Computed values

At the SevenNet-l3i5 (machine-learned potential) level, Zr6RuSi2 (space group P-62m, No. 189) shows a volume per atom of 20.0 Å^3/atom. According to r2SCAN meta-GGA, NbRu2Al6 (space group Fmmm, No. 69) (remark: doubtful) has a volume per atom of 14.7 Å^3/atom. According to r2SCAN meta-GGA, Mn2CoMg (space group F-43m) (remark: not the ground state) has a volume per atom of 14.3 Å^3/atom. According to HSE06+D3(BJ), ZrSO (space group Pnma) has a volume per atom of 15.8 Å^3/atom. When ZrSO (P213) is measured, the volume is 15.40 Å³/atom (diffraction).